Calculated properties

When trigonal Al3As2Sb (space group P3m1, trigonal) is calculated with PBE, the m_e* is 0.20 m0.
When CsCl-type CsF (space group Pm-3m) is calculated with PBE+D3(BJ), the calculated band-gap energy is 6.09 eV. As measured, CsF (rocksalt, Fm-3m) has a band gap of 9.9 eV.
We ran PBE+U on monoclinic SrCr2Ga2O7 (space group C2/c, monoclinic) and found that its a-axis length is 13.73 Å, its cell length b is 9.959 Å, its c lattice constant is 5.471 Å and its angle between the a and c axes of the conventional cell is 109.9 deg.
We ran PBEsol on trigonal NiAuIn (space group P3m1, trigonal) and found that its formation energy is -0.09 eV per atom.
When rhombohedral Si5Ge4Sn (space group R3m, rhombohedral) (at a pressure of 1 GPa) is calculated with MACE-MPA-0 (machine-learned potential), the volume is 22.6 Å³/atom.
We ran PBEsol on orthorhombic SrCaTiMnO6 (space group Pmmm, orthorhombic) (biaxial ε_∥ = -1.5%, (001) plane) and found that its volume is 10.8 Å³/atom.
We ran PET-OMat-S (machine-learned potential) on MnHgPI (space group P3m1) and found that its volume is 26.2 Å³/atom.
When tetragonal SnZn2S3 (space group I4/mmm, tetragonal) is calculated with PBE, the volume is 19.5 Å³/atom.
We ran PBE on monoclinic GeSi3O8 (space group C2/m, monoclinic) (at the lattice parameters of SnSi3O8) and found that its m_e* is 0.33 m0.
We ran optB88-vdW on WC-type tantalum arsenide (biaxial ε_∥ = -1.5%, (0001) plane) (remark: without LO-TO splitting) and found that its highest phonon wavenumber at q = 0 (without LO–TO splitting) is 242 cm-1. Experimentally, unstrained TaAs (non-centrosymmetric body-centred tetragonal, I41md) has a highest zone-centre phonon of 260.9 cm⁻¹ (single crystal, 300 K, polarized Raman scattering).
When trigonal MnZnTe2 (space group P-3m1, trigonal) is calculated with PBE (remark: not the ground state), the net spin moment is 1.20 Bohr magnetons per atom.
We ran PBE+D4 on CuAgCl2 (space group P-4m2) (at 2 GPa) and found that its volume is 21.1 Å³/atom.